When BaCu2O2 [I4_1/amd] is calculated with optB88-vdW, the theoretical minimum vertical band gap is 1.642 eV.
We ran B1WC on C8H12S4 [P-1] (at 3 GPa) and found that its theoretical minimum vertical band gap is 2.615 eV.
We ran PBEsol on silicon(IV) selenide (SiSe2) [C2/c] and found that its theoretical minimum vertical band gap is 0.957 eV.
We ran TASK on Rb2SnH5F [I4mm] and found that its theoretical minimum vertical band gap is 3.947 eV.
When PbHg3SeTe3 [Pmm2] is calculated with Hartree-Fock, the theoretical minimum vertical band gap is 6.593 eV.
When RbBrF2 [R-3m] (lattice parameters set to CsBrF2 values) is calculated with RS-DDH, the theoretical minimum vertical band gap is 7.710 eV.
When Sr2ZrTiO6 [P4/mmm] (lattice parameters set to Ca2ZrTiO6 values) is calculated with HSE06, the theoretical minimum vertical band gap is 3.758 eV.
When BiCsSe2 [R-3m] (lattice parameters set to SmCsSe2 values) is calculated with SCAN+rVV10, the theoretical minimum vertical band gap is 1.482 eV.
We ran rVV10 on C7H10NO5P [P-1] and found that its theoretical minimum vertical band gap is 3.510 eV.
We ran HSE06 on monoclinic Ga2S3 [Cc] (+1.2% biaxial strain in the (001) plane) and found that its theoretical minimum vertical band gap is 2.977 eV, its directional harmonic mean hole mass ⟨1/mh*⟩⁻¹ is 0.935 m_e, its energy difference ΔE with respect to the unstrained lattice is 0.184 meV per atom and its average of the two in-plane principal stresses (tension taken as positive) is 0.510 GPa. In the lab, unstrained Ga2S3 (Cc) shows a band gap of 2.8 eV.
When Pb4CdS4Te [I4/m] is calculated with HSE06, the theoretical minimum vertical band gap is 1.501 eV.
When Cs6AgAuSe2 [P-6m2] is calculated with TM, the theoretical minimum vertical band gap is 1.578 eV.
When ramsdellite-type titanium(IV) oxide (uniaxial strain ε = +2.4% along [001]) is calculated with r²SCAN, the theoretical minimum vertical band gap is 3.070 eV. Measurements on unstrained TiO2 (anatase, I41/amd) find a smallest direct gap of 3.5 eV.
We ran HSE06 on scheelite lutetium vanadate and found that its theoretical minimum vertical band gap is 4.137 eV. Experimentally, LuVO4 (I41/amd) has a band gap of 3.79 eV (normal-incidence reflectance maximum).
When CuNCO [P21/m] is calculated with evGW@r2SCAN, the theoretical minimum vertical band gap is 5.539 eV.
When cubic tin(IV) oxide [Pa-3] is calculated with QSGW, the theoretical minimum vertical band gap is 3.638 eV. Experimentally, SnO2 (P42/mnm) has a band gap of 3.5 eV (approximate).